Calculated properties

## ZrGe2 (space group Fddd)
HSEsol+SOC results
theoretical electronic band gap: 0.00 eV
measured: ZrGe2 (oC12 (ZrSi2), Cmcm): band gap 0 eV (a metal, no gap)

## TiRhAs (space group F-43m), +2% uniaxial strain along [111], other dimensions held
evGW@r2SCAN results
theoretical electronic band gap: 1.31 eV

## WMo₃SSe₇ (space group P3m1, #156), under 4.5 GPa
EV93 results
theoretical electronic band gap: 0.62 eV

## PbGe₃ (space group P4̄m2, #115)
WC results
theoretical electronic band gap: 0.00 eV

## CsHgInI₆ (space group P312, #149)
HSE06 results
theoretical electronic band gap: 2.56 eV

## MgFe₂O₃ (space group C2/m, #12)
HSE06 results
remark: not the ground state; doubtful
theoretical electronic band gap: 2.66 eV

## VAu (space group P4/nmm, #129), cell parameters taken from TiAu
r2SCAN+SOC results
theoretical electronic band gap: 0.00 eV

## wurtzite boron nitride
B3LYP results
theoretical electronic band gap: 7.36 eV
measured: BN (h-BN, P63/mmc): band gap 6.1 eV

## Hf₂ZrPtSe₇Te (space group Pm, #6)
r2SCAN+D3(BJ) results
remark: doubtful: the gap is so narrow that the bands may be crossed or inverted
theoretical electronic band gap: 0.08 eV

## YSc2InN4 (space group P-42m)
DD-r2SCANH results
theoretical electronic band gap: 3.19 eV

## LiCdPO₄ (space group I4̄, #82)
r2SCAN0 results
theoretical electronic band gap: 6.13 eV

## CsRbCdBe₂O₄ (space group Cm, #8)
HSE06 results
theoretical electronic band gap: 3.94 eV

## InGaAsSb (space group P2₁/m, #11)
HSE06 results
theoretical electronic band gap: 0.00 eV

## Sn3Pt2S8Se2 (space group P3m1), -0.5% uniaxial strain along [11-20]
DD-r2SCANH results
theoretical electronic band gap: 1.22 eV

## NbAu₄ (space group Fmmm, #69)
SCAN results
theoretical electronic band gap: 0.00 eV

## LaC₂ (lanthanum carbide) (space group Fmmm, #69)
HSE06 results
theoretical electronic band gap: 0.00 eV
measured: LaC2 (I4/mmm): band gap 0 eV (a metal, no gap)